Measurements on CsCdCl3 (P63/mmc) find an optical gap of 4.75 eV (optical absorption). r²SCAN0 predicts that cubic cesium cadmium chloride has a computed smallest valence-to-conduction band gap at the same k-point of 4.738 eV.

DFT (LDA) gives InVTe3 [P3m1] (-1% biaxial strain in the (0001) plane) a density of states N(E) averaged over approximately E_F ± 0.2 eV of 0.670 states/eV per atom, a spin polarisation of the electronic states near the Fermi level of 93.04 % and a largest atomic spin magnetic moment of 2.461 μB.

DFT (PBEsol) gives HfTiGe2 [Pmma] (+3.6% biaxial strain in the (001) plane) a unit-cell edge length a of 7.821 angstrom, a lattice parameter b of 3.926 angstrom, a unit cell dimension c of 4.460 angstrom, a volumetric mass density of 9.011 g cm⁻³, an average nearest-neighbor distance of 2.771 angstrom and a d_min(Ge–first shell) of 2.771 angstrom.

Measurements on Cd2Re2O7 (Fd-3m) find a volume of 12.13 Å³/atom (diffraction). DFT (PBEsol) gives cubic pyrochlore Cd2Re2O7 a V/N of 12.3 Å^3/atom.